Computed values

Q: What does MS-B86bl give for Hf₃Si (Pm3̄m)?
A: The avg. Fermi velocity vF is 3.733 10⁵ m/s.

Q: What does GGA-PBEsol give for Ta₃W₅ (Im3̄m)?
A: The Poisson's ratio (Hill) is 0.326, the vL (polycrystal) is 4.779 km/s, the polycrystalline transverse sound velocity is 2.428 km/s and the Debye temperature derived from elastic moduli is 319.8 K.

Q: What does r²SCAN give for Mg2GaSi (Amm2) (-2.25% uniaxial strain along [100], other dimensions held)?
A: The average DOS within approximately ±0.2 eV of the Fermi level is 0.163 states/eV per atom, the avg. Fermi velocity vF is 10.06 10⁵ m/s, the elastic strain energy is 4.427 meV/atom and the uniaxial stress (tension positive) is -3.422 GPa.

Q: What does PET-MAD-S 1.6 (machine-learned potential) give for Mg2PbSnTe4 (P2/m)?
A: The cell volume per atom is 30 Å^3/atom.

Task: estimate the HSE12s result for TiMoRu (P4/nmm).
Answer: average DOS within approximately ±0.2 eV of the Fermi level 0.480 states/eV per atom

Task: estimate the r²SCAN result for CdSiP₂ chalcopyrite ((001) biaxial strain, ε = -0.5%).
Answer: lowest optical phonon frequency at Γ (imaginary shown as negative) 69.54 1/cm, lattice thermal conductivity at 300 K, averaged over x, y and z 13.82 W/(m K), κL (⊥ c, 300 K) 14.10 W/(m K), c-axis lattice thermal conductivity at 300 K 13.26 W/(m K) and direction-averaged lattice contribution to the thermal conductivity at 300 K with every element isotopically pure 14.26 W/(m K)
Experimentally, unstrained CdSiP2 (I-42d) has a thermal conductivity of 13.6 W/(m K) (295 K). Experimentally, unstrained CdSiP2 (chalcopyrite, I-42d) has a thermal conductivity of 13.6 W/(m K) (single crystal).

Task: estimate the MACE-MPA-0 (machine-learned potential) result for Hf2W2N3 (Imm2).
Answer: enthalpy of formation -0.9 eV/atom

Q: What does HSEsol give for rutile HfO₂ (P4₂/mnm) ((001) biaxial strain, ε = -2%)?
A: The calculated band gap is 5.6 eV.
When HfO2 (phase not stated) is measured, the band gap is 5.6 eV (approximate, gate dielectric).

Q: What does GGA-PBEsol give for Zn₂PCl₂ (C2/m)?
A: The electron effective mass m* is 0.37 m_0.

Q: What does HSE06 give for ordered Mg₀.₅Zn₀.₅SnO₃ (R3)?
A: The cell volume per atom is 11 Å^3/atom.

Task: estimate the HISS+SOC result for Mg2CdHgZnSe5 (Cm) (on the lattice of Mg2CdHgZnS5).
Answer: calculated smallest valence-to-conduction band gap at the same k-point 2.712 eV

Task: estimate the GGA-PBEsol result for Ta₃Ru₂In₃ (P6̄2m).
Answer: B0 179 GPa

Task: estimate the MACE-MPA-0 (machine-learned potential) result for FeMn (Pm3̄m) (remark: without LO-TO splitting).
Answer: ω_max(Γ) 182 1/cm

Q: What does r²SCAN give for NiRhF₆ (R3̄) (lattice fixed to that of ZnRhF₆) (remark: without LO-TO splitting)?
A: The ω_max(Γ) is 560 1/cm.

Q: What does HISS give for LuScIn₄S₈ (C2/m) ((010) biaxial strain, ε = -1%)?
A: The average DOS within approximately ±0.4 eV of the Fermi level is 0.321 states/eV per atom, the elastic strain energy is 1.084 meV/atom and the ⟨σ∥⟩ (tension positive) is -0.794 GPa.

Q: What does GGA-PBEsol give for CuMg2AlS4 (I-42m)?
A: The relative permittivity εr (electronic contribution, averaged over directions) is 5.384, the n∞ (orientational average) is 2.320 and the refractive index difference ne − no is -0.082.